Calculated properties

Compound	Symmetry	Case	Theory	Remark	Result	experiment
orthorhombic LaMgI5	Cmcm	-	r²SCAN+rVV10	-	shear modulus 10 GPa; Young's modulus 26 GPa	-
monoclinic ordered HgGeAs0.5P1.5	C2	-	DFT-r2SCAN	-	formation energy 0.0 eV/atom	-
tetragonal ordered Cd0.75Zn0.25Te	I-42m	neutral Zn vacancy	r²SCAN+rVV10	-	change of the net moment by a vacancy 0.00 μB	-
Fe4Ni15As	P4/mmm	-	DFT-r2SCAN	-	bulk modulus 207 GPa	-
stannite CuZn2InS4	I-42m	-	DFT-HSE06	-	calculated band gap 2.1 eV	-
BaZn2(AsO4)2	P21/c	ion: Mn2+	a hybrid's calculation of manganese's light (HSE06 ΔSCF on r²SCAN+U's structure, scaled to measurement)	-	energy of Mn²⁺'s emission 1.761 eV	-
Mo2RuB2	P4/mbm	-	DFT-r2SCAN	-	largest atomic moment 0.73 μB; magnetisation 0.27 T; size of the spin polarisation at Fermi level 21 %; lead of parallel spins over the best other order 14 meV per magnetic atom	-
rhombohedral Na3Ag3W2O6F6	R-3	-	r²SCAN+rVV10	-	formation energy -2.2 eV/atom	-
monoclinic Sr3Cu2In3	C2/m	-	DFT-r2SCAN	-	formation energy -0.4 eV/atom	-
tetragonal Mg4CdTl3 (001) surface	P4/mmm	-	DFT-r2SCAN	-	surface energy 0.6 J/m2	-
monoclinic As2TeSe2	C2/m	-	DFT-HSE06	-	calculated least direct gap 1.13 eV	-
Cu2ZnSiSe4	Pmn21	-	HSEsol	-	formation energy -0.6 eV/atom	-
tetragonal HfCuSi2 (113) surface	P4/nmm	-	DFT-r2SCAN	-	surface energy 1.7 J/m2	-
monoclinic Mg2Si5N8	P21	-	the study of doping limits (r²SCAN, against HSE06's band edges)	-	p-type doping limit above the valence-band top 0.70 eV; n-type doping limit below the conduction-band bottom 0.53 eV	-
Tl2GeS3	P-1	-	DFT-HSE06	-	calculated least direct gap 2.65 eV; calculated band gap with spin-orbit coupling 2.32 eV	band gap 2.3 eV
tetragonal TiZnAl2 (111) surface	P4/mmm	-	DFT-r2SCAN	on (111), N next to Al and Ti, H to Ti	barrier to splitting adsorbed NH3 in r2SCAN 1.00 eV; barrier to splitting gaseous NH3 in r2SCAN 0.24 eV; transition-state energy for splitting NH3 in r2SCAN 0.24 eV	-
tetragonal ordered Rb0.5Na0.5OH	I4/mcm	-	r²SCAN+rVV10	-	density 3.09 g/cm³; energy above competing phases 17 meV/atom; cohesive energy 3.50 eV/atom	-
Ba4Sr2Y3Sb3O18	P1	-	DFT-r2SCAN	-	magnetic moment 0.0 μB/atom	-
tetragonal BeCdSn2P4	I-4	-	r²SCAN+rVV10	-	density 4.49 g/cm³; energy above competing phases 24 meV/atom; cohesive energy 3.50 eV/atom	-
K3U2O7	I4/mmm	-	DFT-r2SCAN	-	formation energy -3.0 eV/atom	-
Li3AsO4	Pmn21	-	DD-r²SCANH with spin-orbit coupling	-	excess of the least direct gap over the band gap by DD-r2SCANH 0.11 eV	-
Ta2Nb3Mo2	R-3m	-	DFT-r2SCAN	-	bulk modulus 207 GPa	-
tetragonal ZrMoN	P4/nmm	-	DFT-r2SCAN	-	formation energy -1.3 eV/atom	-
AlB2-type CrB2 (10-11) surface	-	ISPIN = 1	DFT-r2SCAN	-	surface energy 0.9 J/m2	-